- LaMnSbO6 in P312, trigonal: DFT (r2SCAN) volume 13 Å³/atom
- Cu2TiSe2Te in Imm2, orthorhombic, -3% biaxial strain in the (001) plane: DFT (r2SCAN) hole mass (harmonic mean over directions) 0.499 m_e, energy relative to the unstrained cell 8.422 meV/atom, mean in-plane stress, positive in tension -1.839 GPa
- Sn4GeS4Se in R3m, rhombohedral: DFT-PBEsol formation energy -0.4 eV/atom
- Sc6Bi2SbTe3 in C2/m, monoclinic, -1.5% biaxial strain in the (001) plane: MS1 density of states within about 0.4 eV of the Fermi level 0.521 states/eV per atom
- Cu2ZnPbS4 in Ama2, orthorhombic, on the lattice of Cu2ZnGeS4: DFT-PBEsol calculated band gap 0.0 eV
- UCu2P2O10 in C2/m, monoclinic: HISS (remark: doubtful) electron effective mass 2.92 m_e
- Sr2TeCl2 in P-3m1, trigonal, on the lattice of Ca2TeCl2: r²SCAN+D3(BJ) elastic constant C33 83.37 GPa, elastic constant C44 40.74 GPa, Poisson's ratio (Hill average) 0.351
- D019 Ni3In, -1.6% uniaxial strain along [0001]: HSEsol calculated band gap 0.0 eV [experiment: unstrained Ni3In (P63/mmc): band gap = 0 eV (a metal, no gap)]
- NaIn2TiCl6 in R-3, rhombohedral: PBEsol+SOC density of states within about 0.2 eV of the Fermi level 0.710 states/eV per atom, largest spin moment on one atom 0.864 μB, largest orbital moment on one atom, in size 0.048 μB
- VPt3 in P63/mmc, hexagonal: DFT (r2SCAN) elastic constant C33 399.1 GPa, elastic constant C44 61.73 GPa, Poisson's ratio (Hill average) 0.353, longitudinal speed of sound in a polycrystal 4.561 km/s, transverse speed of sound in a polycrystal 2.171 km/s, elastic Debye temperature 296.7 K
- Mg2GdAg in I4/mmm, tetragonal, at 3 GPa: DFT-PBEsol lattice constant a 4.851 Å, lattice constant c 6.896 Å, density 6.421 g/cm³, mean distance to the nearest neighbour 2.976 Å, shortest distance from Gd to its first shell of neighbours 2.976 Å, longest distance from Gd to its first shell of neighbours 2.976 Å
- Pd3Si4 in C2/m, monoclinic, +2% biaxial strain in the (100) plane: DFT-PBEsol (remark: doubtful: the average over energy may be far from the value at the Fermi level itself, and can even change the other way) density of states within about 0.2 eV of the Fermi level 0.340 states/eV per atom